First-principles data

ScMnO3 [P21/c] / DFT-r2SCAN (remark: not the ground state) / calculated largest spacing between adjacent energy levels near the Fermi level: 0.655 eV / calculated energy of the lowest unoccupied state relative to the highest occupied state: 0.655 eV
Hf$_{2}$CoNiSi$_{2}$ [#160], Ge at the Si position (Ge$_{\mathrm{Si}}$) (next to 3 Co and 1 Ni), sublattice concentration 1/8 / DFT-PBEsol / energy of substitution: 0.19 eV
Co$_{6}$PtNi$_{2}$Al$_{3}$ [#2], Pd at the Ni position (Pd$_{\mathrm{Ni}}$), sublattice concentration 1/4 / DFT-PBEsol / a: 4.429 Å / b: 5.069 Å / length of lattice vector c: 6.715 Å / average of the 12 shortest interatomic distances from the doping site: 2.577 Å / change in cell volume per atom: 1.783 %
ordered Cs$_{2}$S$_{0.5}$Se$_{0.5}$ [#166], P at the S position (P$_{\mathrm{S}}$), sublattice concentration 1/4 / DFT-HSE06 / calculated largest spacing between adjacent energy levels near the Fermi level: 1.369 eV / calculated energy of the lowest unoccupied state relative to the highest occupied state: 1.369 eV / total spin moment per cell: 1 μ_B / maximum site-projected spin moment: 0.323 μ_B
ZnInAsSe [R3m], (11-20) surface, 8.3 Å film / DFT-PBEsol / ionisation energy: 5.29 eV
Ga$_{2}$S$_{2}$Te [#109] / RS-DDH / calculated largest spacing between adjacent energy levels near the Fermi level: 3.212 eV / calculated energy of the lowest unoccupied state relative to the highest occupied state: 3.212 eV
WMo2C3 [P-62m] / DFT-HSE06 / density of states N(E) averaged over approximately E$_{F}$ ± 0.4 eV: 0.148 states/eV per atom
MgCe$_{2}$Cu$_{2}$ (1 0 0) [#127], t$_{film}$ = 7.7 Å / DFT-PBEsol / density of states N(E) averaged over approximately E$_{F}$ ± 0.2 eV: 3.233 states/eV per atom / near-E$_{F}$ spin polarization: 60.58 % / maximum site-projected spin moment: 0.963 μ_B
SrPb$_{2}$I$_{2}$Br$_{4}$ [#6] / PET-OMat-S (machine-learned potential) (remark: doubtful: it includes the strain energy of another functional's geometry) / ΔH$_{f}$: -1.34 eV/atom
K$_{2}$MgSnTe$_{4}$ [#121], neutral Mg vacancy (V$_{\mathrm{Mg}}$), 32-atom simulation cell / HSEsol / calculated largest spacing between adjacent energy levels near the Fermi level: 0.910 eV / maximum site-projected spin moment: 0.320 μ_B
Y$_{2}$ZnAl [#38] / DFT-HSE06 / density of states N(E) averaged over approximately E$_{F}$ ± 0.4 eV: 0.697 states/eV per atom
Mn5Al [Cmmm] / DFT-PBEsol / a: 3.881 Å / b: 8.799 Å / length of lattice vector c: 3.885 Å
CaZnOS (11-20) [#186], t$_{film}$ = 9.3 Å / DFT (LDA) / E$_{vac}$ − E$_{CBM}$: 2.71 eV
InGa$_{2}$As$_{3}$ (1 0 0) [#5], t$_{film}$ = 18.4 Å / DFT-HSE06 / surface energy per unit area: 0.60 J m-2
Sr$_{2}$IrCuO$_{6}$ [#87] / DFT-r2SCAN (remark: not the ground state) / ΔH$_{f}$: -1.81 eV/atom
Ba$_{2}$IrPdIn$_{4}$ [#38] / PET-OMat-S (machine-learned potential) / ΔH$_{f}$: -0.47 eV/atom
Cs$_{2}$LuAgF$_{6}$ (1 1 0) [#225], t$_{film}$ = 12.9 Å / DFT-HSE06 / E$_{vac}$ − E$_{CBM}$: 2.69 eV
V3GaO8 [P1], P substituting for O (site 6 of 8), 1 in 24 / DFT-r2SCAN / energy of substitution: 6.11 eV
YLuTa$_{2}$O$_{8}$ [#5] / DFT-r2SCAN / a: 6.965 Å / b: 10.91 Å / length of lattice vector c: 5.052 Å / ∠(a, c) of the conventional cell: 130.8 deg
Rb$_{2}$TiBrCl$_{5}$ [#107] / r²SCANh / calculated bandgap energy: 2.99 eV
SnAsTe$_{3}$ [#11] / SevenNet-l3i5 (machine-learned potential) (remark: doubtful: it relaxed to a cell whose proportions differ from the given one's by over 8%) / ΔH$_{f}$: -0.10 eV/atom
KLi$_{2}$As [#166] / PET-OMat-S (machine-learned potential) (remark: without LO-TO splitting) / highest optical phonon frequency at Γ: 419 cm^-1
Mg$_{3}$Rh$_{3}$Bi [#166] / DFT-r2SCAN / a: 8.908 Å / length of lattice vector c: 5.407 Å
BaNCOI [#62] / DFT-r2SCAN / volume: 23.9 Å3/atom; vs observed: volume 23.53 Å³/atom (298 K, diffraction)
Li4Si2SeS5 [Cm] / DFT-HSE06 / reciprocal of the direction-averaged inverse hole effective mass: 1.398 mₑ
Pt$_{4}$B [#166] / DFT-PBEsol / density of states N(E) averaged over approximately E$_{F}$ ± 0.2 eV: 0.645 states/eV per atom
Ag [Fm-3m], (311) surface, 15.9 Å film / WC / density of states N(E) averaged over approximately E$_{F}$ ± 0.2 eV: 0.282 states/eV per atom
MnFePtNi$_{9}$ [#38] / DFT-r2SCAN / density of states N(E) averaged over approximately E$_{F}$ ± 0.4 eV: 0.844 states/eV per atom / near-E$_{F}$ spin polarization: -61.23 % / maximum site-projected spin moment: 3.683 μ_B / alloy formation enthalpy from the Cmmm parent compounds Fe$_{2}$PtNi$_{9}$ and Mn$_{2}$PtNi$_{9}$: -0.481 meV per atom
V$_{5}$P$_{3}$ [#193], Sb at the P position (Sb$_{\mathrm{P}}$), sublattice concentration 1/12 / HSE03+SOC / density of states N(E) averaged over approximately E$_{F}$ ± 0.4 eV: 0.644 states/eV per atom
ordered Mg$_{0.25}$Zn$_{0.75}$Se [#215] / GW (G₀W₀@r²SCAN) / calculated largest spacing between adjacent energy levels near the Fermi level: 2.760 eV / calculated energy of the lowest unoccupied state relative to the highest occupied state: 2.760 eV
Zr4Zn2O [P-1] / DFT-HSE06 / volume: 17.6 Å3/atom
CaMgIn [#129] / DFT-PBEsol / softest optical mode frequency at q = 0 (negative if unstable): 70.90 cm^-1